DFT results

Crystal; Symmetry; System; measured; Functional; Remark; Result
K₂Zn₆O₇; P4₂/mnm; -1.6% biaxial strain in the (001) plane; unstrained K2Zn6O7 (P42nm): volume = 13.20 Å³/atom (diffraction); DFT (r2SCAN); -; average volume per atom 12.8 Å³/atom
zinc-blende CdSe; F-43m; on the lattice of CdS; unstrained CdSe (P63mc): static permittivity = 10.2 (300 K, for longitudinal acoustic mode); DFT (PBEsol); doubtful; static k value 10.6
Co₂NiSi₆; I4/mmm; +2% uniaxial strain along [100], other dimensions held; -; DFT (PBE); without LO-TO splitting; top zone-centre optical mode 390 1/cm
PtSeTe; P3m1; -; -; DFT (PBE); -; "density of states N(E) averaged over approximately EF ± 0.2 eV 0.328 states/eV per atom; mean carrier speed at the Fermi energy 5.046 10⁵ m/s"
NiO; Fm-3m; at 15 GPa; NiO (Fm-3m) at ambient pressure: volume = 9.11 Å³/atom (diffraction); DFT (PBE); doubtful; average volume per atom 8.5 Å³/atom
Li₂PbNb₂O₇; I4/mmm; -; -; r²SCAN+rVV10; -; conduction-band effective mass 0.47 mₑ
Pt₃In₃Sn₂; Pmm2; -; -; DFT (PBE); -; formation energy from the elements -0.24 eV atom⁻¹
cubic aluminum nitride; F-43m; -; "AlN (P63mc): shear modulus = 128 GPa (isotropic average); AlN (hexagonal, P63mc): Young's modulus = 345 GPa"; DFT (PBE); -; "polycrystalline shear modulus in the Voigt-Reuss-Hill approximation 120.7 GPa; VRH Young's modulus 299.9 GPa; elastic stiffness coefficient c11 282.8 GPa; elastic stiffness coefficient c12 149.6 GPa; elastic stiffness coefficient c44 179.6 GPa"
InSbSeTe₂; R3m; -; -; DFT-LDA; -; incompressibility 45 GPa
PbCrSi; C2; -; -; SCAN; -; "density of states N(E) averaged over approximately EF ± 0.2 eV 0.561 states/eV per atom; spin polarization near the Fermi level 1.22 %; largest atomic spin magnetic moment 3.098 μ_B"
cubic perovskite cesium magnesium fluoride; -; +2.4% biaxial strain in the (001) plane; -; GW (G0W0@PBE); -; calculated band gap 10.26 eV
Ga₄Sb₃P; P-43m; -; -; SevenNet-l3i5 (machine-learned potential); -; formation energy from the elements -0.16 eV atom⁻¹
BiInTe₃; -; free-standing 2D crystal; -; DFT (PBEsol); -; lowest zone-centre optic mode frequency (negative when imaginary) 20.85 1/cm
Ca₂ZrHfO₆; P4/mmm; -; -; DFT (PBE); -; "polycrystalline shear modulus in the Voigt-Reuss-Hill approximation 88.53 GPa; VRH Young's modulus 224.6 GPa; elastic stiffness coefficient c11 273.3 GPa; elastic stiffness coefficient c12 139.9 GPa; elastic stiffness coefficient c13 71.52 GPa"
TiBiFe₂O₆; R3; -0.75% uniaxial strain along [0001]; -; DFT (PBEsol); not the ground state; average lateral strain 0.203 %
GePb₂C₂; R3m; -; -; vdW-DF; -; density of states N(E) averaged over approximately EF ± 0.2 eV 0.306 states/eV per atom
Pb₃Ti₂SnO₉; Pm; -2% biaxial strain in the (001) plane; -; DFT (PBEsol); -; average volume per atom 12.6 Å³/atom
rhombohedral potassium iodate; -; started as R3; KIO3 (P1): volume = 17.78 Å³/atom (diffraction); SevenNet-0 (machine-learned potential); -; average volume per atom 18.8 Å³/atom
AlCu; P6₃/mmc; on the lattice of SnCu; unstrained AlCu (C2/m): band gap = 0 eV (metallic, no gap); DFT (PBEsol); -; calculated band gap 0.00 eV
MnCoAl₂; P4/mmm; -1.2% biaxial strain in the (110) plane; -; MACE-MPA-0 (machine-learned potential); -; "energy relative to the unstrained structure 2.198 meV/atom; mean in-plane stress σ∥ (positive = tensile) -2.408 GPa"
NiPt; P-6m2; +3.6% uniaxial strain along [0001]; unstrained Ni0.5Pt0.5 (alloy, Fm-3m): saturation moment per atom = 0.22 μB (average moment per atom); DFT-LDA; -; net magnetic moment μ 0.50 μB/atom
Li₂MgTa₂O₇; I4/mmm; -; -; MACE-MPA-0+D3(BJ) (machine-learned potential); -; formation energy from the elements -2.73 eV atom⁻¹
Ga4Al3As7; Cm; Cm order with 43% unlike pairs; -; GFN1-xTB (tight binding); -; ΔE relative to the Cm ordered structure (48% unlike pairs) 1.887 meV/atom
W₃GeSi₅; Fmm2; at 5 GPa; -; SevenNet-0 (machine-learned potential); -; average volume per atom 13.6 Å³/atom
Mo₃ReS₈; Imm2; +2% biaxial strain in the (001) plane, other dimensions held; -; DFT-LDA; -; "density of states N(E) averaged over approximately EF ± 0.4 eV 0.248 states/eV per atom; energy relative to the unstrained structure 6.133 meV/atom; mean in-plane stress σ∥ (positive = tensile) 2.628 GPa"
PbZnSSe; R3m; -; -; DFT (PBEsol); -; lowest zone-centre optic mode frequency (negative when imaginary) 60.84 1/cm
TaVO5; P21/m; +2.4% biaxial strain in the (001) plane; unstrained TaVO5 (Pnma): volume = 16.19 Å³/atom (diffraction); DFT (PBEsol); -; average volume per atom 13.2 Å³/atom
SnMgGe₂N₄; Cm; -; -; DFT-LDA; -; average volume per atom 13.2 Å³/atom
In2Ga3N5; C2; -; -; DFT (r2SCAN); -; conduction-band effective mass 0.11 mₑ
Si₅C; I-4m2; -2% uniaxial strain along [001]; -; DFT-LDA; -; density of states N(E) averaged over approximately EF ± 0.2 eV 0.050 states/eV per atom
HfMoN₂; P-6m2; -; -; WC; -; calculated band gap 0.00 eV
yttrium monotelluride; P6₃/mmc; -; YTe (Fm-3m): band gap = 0 eV (a metal, no gap); SCAN; -; calculated band gap 0.00 eV